First-principles data

Crystal, Symmetry, System, Functional, Result, measured
SrBaNa3N, P3m1, -, "PBEsol, harmonic", "lowest optical phonon at Γ (negative if imaginary) by PBEsol 20 cm⁻¹; highest phonon at Γ without the LO shift by PBEsol 330 cm⁻¹; lowest phonon among the waves that double the cell (negative if imaginary) by PBEsol 8 cm⁻¹; most imaginary phonon (negative, or 0 if there is none) by PBEsol 0 cm⁻¹; top of the phonon spectrum by PBEsol 363 cm⁻¹; mean phonon frequency by PBEsol 119 cm⁻¹", -
NiLuSi3, Cmmm, element: Ni, "PBEsol, harmonic", "lowest optical phonon at Γ (negative if imaginary) by PBEsol 80 cm⁻¹; highest phonon at Γ without the LO shift by PBEsol 482 cm⁻¹; lowest phonon among the waves that double the cell (negative if imaginary) by PBEsol 50 cm⁻¹; most imaginary phonon (negative, or 0 if there is none) by PBEsol 0 cm⁻¹; top of the phonon spectrum by PBEsol 482 cm⁻¹; mean phonon frequency by PBEsol 250 cm⁻¹", -
ThGeO4 (thorium germanate), P-43m, -, "PBEsol, harmonic", "lowest optical phonon at Γ (negative if imaginary) by PBEsol 115 cm⁻¹; highest phonon at Γ without the LO shift by PBEsol 893 cm⁻¹; lowest phonon among the waves that double the cell (negative if imaginary) by PBEsol -74 cm⁻¹; most imaginary phonon (negative, or 0 if there is none) by PBEsol -74 cm⁻¹; top of the phonon spectrum by PBEsol 906 cm⁻¹", -
InPd2Pr, Fm-3m, -, "PBEsol, harmonic", "lowest optical phonon at Γ (negative if imaginary) by PBEsol 60 cm⁻¹; highest phonon at Γ without the LO shift by PBEsol 147 cm⁻¹; lowest phonon among the waves that double the cell (negative if imaginary) by PBEsol 18 cm⁻¹; frequency of the most imaginary phonon by PBEsol (negative, or 0 if there is none) -18 cm⁻¹; top of the phonon spectrum by PBEsol 157 cm⁻¹", -
VBeK2F6, Fm-3m, element: Be, "PBEsol, harmonic", "lowest optical phonon at Γ (negative if imaginary) by PBEsol 121 cm⁻¹; highest phonon at Γ without the LO shift by PBEsol 528 cm⁻¹; lowest phonon among the waves that double the cell (negative if imaginary) by PBEsol 91 cm⁻¹; most imaginary phonon (negative, or 0 if there is none) by PBEsol 0 cm⁻¹; top of the phonon spectrum by PBEsol 547 cm⁻¹; mean phonon frequency by PBEsol 255 cm⁻¹", -
ordered ScHf0.5Zr0.5N2, P4/mmm, -, "PBEsol, harmonic", "lowest optical phonon at Γ (negative if imaginary) by PBEsol 175 cm⁻¹; highest phonon at Γ without the LO shift by PBEsol 524 cm⁻¹; lowest phonon among the waves that double the cell (negative if imaginary) by PBEsol 122 cm⁻¹; most imaginary phonon (negative, or 0 if there is none) by PBEsol 0 cm⁻¹; top of the phonon spectrum by PBEsol 606 cm⁻¹; mean phonon frequency by PBEsol 363 cm⁻¹", -
rhombohedral LaOF, R-3m, -, "PBEsol, harmonic", "lowest optical phonon at Γ (negative if imaginary) by PBEsol 101 cm⁻¹; highest phonon at Γ without the LO shift by PBEsol 453 cm⁻¹; lowest phonon among the waves that double the cell (negative if imaginary) by PBEsol 55 cm⁻¹; most imaginary phonon (negative, or 0 if there is none) by PBEsol 0 cm⁻¹; top of the phonon spectrum by PBEsol 528 cm⁻¹; mean phonon frequency by PBEsol 252 cm⁻¹", -
SnNb2, Cmcm, element: Sn, "PBEsol, harmonic", "lowest optical phonon at Γ (negative if imaginary) by PBEsol 86 cm⁻¹; highest phonon at Γ without the LO shift by PBEsol 223 cm⁻¹; lowest phonon among the waves that double the cell (negative if imaginary) by PBEsol 55 cm⁻¹; most imaginary phonon (negative, or 0 if there is none) by PBEsol 0 cm⁻¹; top of the phonon spectrum by PBEsol 232 cm⁻¹; mean phonon frequency by PBEsol 162 cm⁻¹", -
CoNiLi2O4, P2/m, -, "PBEsol, harmonic", "lowest optical phonon at Γ (negative if imaginary) by PBEsol 186 cm⁻¹; highest phonon at Γ without the LO shift by PBEsol 569 cm⁻¹; lowest phonon among the waves that double the cell (negative if imaginary) by PBEsol 82 cm⁻¹; most imaginary phonon (negative, or 0 if there is none) by PBEsol 0 cm⁻¹; top of the phonon spectrum by PBEsol 599 cm⁻¹; mean phonon frequency by PBEsol 378 cm⁻¹", -
O2-lithium cobalt oxide, -, element: Li, "PBEsol, harmonic", "lowest optical phonon at Γ (negative if imaginary) by PBEsol 62 cm⁻¹; highest phonon at Γ without the LO shift by PBEsol 629 cm⁻¹; lowest phonon among the waves that double the cell (negative if imaginary) by PBEsol 43 cm⁻¹; most imaginary phonon (negative, or 0 if there is none) by PBEsol 0 cm⁻¹; top of the phonon spectrum by PBEsol 631 cm⁻¹; mean phonon frequency by PBEsol 413 cm⁻¹", "LiCoO2 (R-3m): highest zone-centre phonon 594 cm⁻¹ (powder, Raman mapping)"
rocksalt thorium monosulfide, -, element: Th, "PBEsol, harmonic", "lowest optical phonon at Γ (negative if imaginary) by PBEsol 293 cm⁻¹; highest phonon at Γ without the LO shift by PBEsol 293 cm⁻¹; lowest phonon among the waves that double the cell (negative if imaginary) by PBEsol 71 cm⁻¹; most imaginary phonon (negative, or 0 if there is none) by PBEsol 0 cm⁻¹; top of the phonon spectrum by PBEsol 318 cm⁻¹; mean phonon frequency by PBEsol 194 cm⁻¹", -
AcF3 (actinium fluoride), Pmmn, -, "PBEsol, harmonic", "lowest optical phonon at Γ (negative if imaginary) by PBEsol 93 cm⁻¹; highest phonon at Γ without the LO shift by PBEsol 406 cm⁻¹; lowest phonon among the waves that double the cell (negative if imaginary) by PBEsol -84 cm⁻¹; most imaginary phonon (negative, or 0 if there is none) by PBEsol -84 cm⁻¹; top of the phonon spectrum by PBEsol 445 cm⁻¹", -
TcTiB4, Immm, -, "PBEsol, harmonic", "lowest optical phonon at Γ (negative if imaginary) by PBEsol 149 cm⁻¹; highest phonon at Γ without the LO shift by PBEsol 901 cm⁻¹; lowest phonon among the waves that double the cell (negative if imaginary) by PBEsol 99 cm⁻¹; most imaginary phonon (negative, or 0 if there is none) by PBEsol 0 cm⁻¹; top of the phonon spectrum by PBEsol 911 cm⁻¹; mean phonon frequency by PBEsol 496 cm⁻¹", -
AgI (silver iodide), P63/mmc, element: Ag, "PBEsol, harmonic", lowest optical phonon at Γ (negative if imaginary) by PBEsol 20 cm⁻¹; highest phonon at Γ without the LO shift by PBEsol 109 cm⁻¹; lowest phonon among the waves that double the cell (negative if imaginary) by PBEsol 12 cm⁻¹; top of the phonon spectrum by PBEsol 116 cm⁻¹, "AgI (P63mc): highest zone-centre phonon 112 cm⁻¹ (nanostructure, Raman scattering)"
Li2PtSb, F-43m, element: Sb, "PBEsol, harmonic", "lowest optical phonon at Γ (negative if imaginary) by PBEsol 122 cm⁻¹; highest phonon at Γ without the LO shift by PBEsol 371 cm⁻¹; lowest phonon among the waves that double the cell (negative if imaginary) by PBEsol 37 cm⁻¹; most imaginary phonon (negative, or 0 if there is none) by PBEsol 0 cm⁻¹; top of the phonon spectrum by PBEsol 392 cm⁻¹; mean phonon frequency by PBEsol 213 cm⁻¹", -
fcc nickel hydride, -, element: H, "PBEsol, harmonic", "lowest optical phonon at Γ (negative if imaginary) by PBEsol 603 cm⁻¹; highest phonon at Γ without the LO shift by PBEsol 603 cm⁻¹; lowest phonon among the waves that double the cell (negative if imaginary) by PBEsol 148 cm⁻¹; most imaginary phonon (negative, or 0 if there is none) by PBEsol 0 cm⁻¹; top of the phonon spectrum by PBEsol 969 cm⁻¹; mean phonon frequency by PBEsol 464 cm⁻¹", -